LDA run on NiMo₂ (Fm3̄m) finished: E_f = 0.68 eV/atom
LDA run on ε-SnCu₃ (Pmmn) (remark: doubtful: it includes the strain energy of another functional's geometry) finished: E_f = 0.00 eV/atom [experiment: formation enthalpy = -32.8 kJ/mol, or -0.085 eV/atom (orthorhombic Cu3Ti type)]
PBE+D3 run on rock-salt indium nitride (Fm3̄m), started as rocksalt (remark: doubtful: it includes the strain energy of another functional's geometry) finished: E_f = 0.24 eV/atom [experiment: InN (P63mc): formation enthalpy = -4.2 kcal/mol (298 K)]
PBEsol+D3(BJ) run on ZnSn₃O₄ (Pm3̄m) (remark: doubtful: it includes the strain energy of another functional's geometry) finished: E_f = -0.87 eV/atom
GGA-PBE run on AgNaClBr (R3m) finished: E_f = -1.10 eV/atom
SevenNet-0+D3(BJ) (machine-learned potential) run on CsSnI2Br (Imma), C2/m order finished: E_f = -1.32 eV/atom
RPBE run on ScGe2SbS5 (P3m1) (remark: doubtful: it includes the strain energy of another functional's geometry) finished: E_f = -0.58 eV/atom
r²SCAN run on cubic BaTiO3 (Pm-3m) (remark: doubtful: it includes the strain energy of another functional's geometry) finished: E_f = -3.45 eV/atom [experiment: BaTiO3 (P4mm): formation enthalpy = -1660 kJ/mol (298 K, Barin's thermochemical tables)]
PBE+D4 run on AgLiH₃ (R3c) finished: E_f = 0.02 eV/atom
r²SCAN run on TiMoTe₄ (P6̄m2) (remark: doubtful: it includes the strain energy of another functional's geometry) finished: E_f = -0.49 eV/atom
r²SCAN run on MgPd2Sn2 (P4/nmm) (remark: doubtful: it includes the strain energy of another functional's geometry) finished: E_f = -0.30 eV/atom
r²SCAN run on VInP₂I₂ (Pm) (remark: doubtful: it includes the strain energy of another functional's geometry) finished: E_f = -0.18 eV/atom